TPSS run on Ir2Ni2SiGe3 in Pm, monoclinic finished: theoretical E_g = 0.00 eV
LAK run on B1 indium nitride finished: theoretical E_g = 0.53 eV; vs measured: InN (wurtzite, P63mc): band gap 0.7 eV (298 K, approximate)
GW (G0W0 from PBE) run on anatase hafnium oxide, -3% biaxial strain in the (001) plane, other dimensions held finished: theoretical E_g = 6.62 eV; vs measured: unstrained HfO2 (monoclinic, P21/c): band gap 5.7 eV
DFT-LDA run on Ru4Pt2NiAl7 in P4mm, at 8 GPa finished: theoretical E_g = 0.00 eV
LDA (VWN) run on Sc2Ge2S5 in P-3m1, trigonal finished: theoretical E_g = 0.86 eV
GW (G0W0 from PBEsol) run on yttrium scandium aluminum nitride (YScAl2N4) in C2/m, monoclinic finished: theoretical E_g = 1.76 eV
DFT (PBEsol) run on tantalum carbide in P3m1, trigonal finished: theoretical E_g = 0.00 eV
r2SCAN meta-GGA run on 10H-SiC in P3m1, at 5 GPa finished: theoretical E_g = 2.38 eV; vs measured: SiC (6H, P63mc) at ambient pressure: band gap 3.03 eV
HSE06@PBE run on Si7Ge4Sn3 in Cm, +1.2% biaxial strain in the (010) plane finished: theoretical E_g = 0.66 eV
DFT (PBEsol) run on barium hafnium nitride (BaHfN2) in R3m, rhombohedral, -1.2% biaxial strain in the (0001) plane finished: theoretical E_g = 1.71 eV; vs measured: unstrained BaHfN2 (P4/nmm): band gap 2.17 eV (polycrystal, optical absorption edge)
HSE06 hybrid DFT run on anatase-type tin dioxide finished: theoretical E_g = 3.27 eV; vs measured: SnO2 (phase not stated): band gap 3.5 eV (approximate value, undoped n-type)
LAK run on hafnium cobalt nickel silicide (HfCo2NiSi4) in Pm, monoclinic, on the lattice of HfPt2NiSi4 finished: theoretical E_g = 0.00 eV
B3LYP run on rutile TiO2 in P42/mnm, +1.5% shear strain between [100] and [001] finished: theoretical E_g = 3.65 eV; vs measured: unstrained TiO2 (rutile, P42/mnm): band gap 3.1 eV
DFT (PBEsol) run on Pb4SSe2Te in Cm, monoclinic, -1.5% biaxial strain in the (100) plane (remark: doubtful: the gap is so narrow that the bands may be crossed or inverted) finished: theoretical E_g = 0.08 eV
HSE06@PBE run on LiI in Fm-3m, -3% biaxial strain in the (001) plane finished: theoretical E_g = 5.16 eV; vs measured: unstrained LiI (Fm-3m): band gap 6.4 eV
r2SCAN meta-GGA run on V2S3Se, sheet, on the lattice of Mo2S3Se finished: theoretical E_g = 0.47 eV
GW (G0W0 from PBEsol) run on B6N5P in R3, -2.4% biaxial strain in the (0001) plane finished: theoretical E_g = 4.53 eV
DFT (PBEsol) run on Ta3Nb2P5 in Cm finished: theoretical E_g = 0.00 eV
DFT (PBEsol) run on PbSnSSe in R3m, -1% biaxial strain in the (0001) plane finished: theoretical E_g = 0.00 eV
HSEsol run on yttrium scandium aluminum nitride (YSc3Al2N6) in C2, monoclinic, -2% biaxial strain in the (001) plane finished: theoretical E_g = 1.48 eV
mBJ run on SnGe2Si3N8 in C2, monoclinic, +2% biaxial strain in the (001) plane finished: theoretical E_g = 3.27 eV
PBE+D3(BJ) run on Cd2SeSO8 in Amm2, +1.6% biaxial strain in the (001) plane, other dimensions held finished: theoretical E_g = 2.02 eV
rev-vdW-DF2 run on NbWS2Te2 in P-6m2, -2.4% biaxial strain in the (0001) plane finished: theoretical E_g = 0.00 eV
HSE06@PBE run on rubidium zirconium oxide (Rb2Zr2O5) in P4/mmm, tetragonal finished: theoretical E_g = 3.63 eV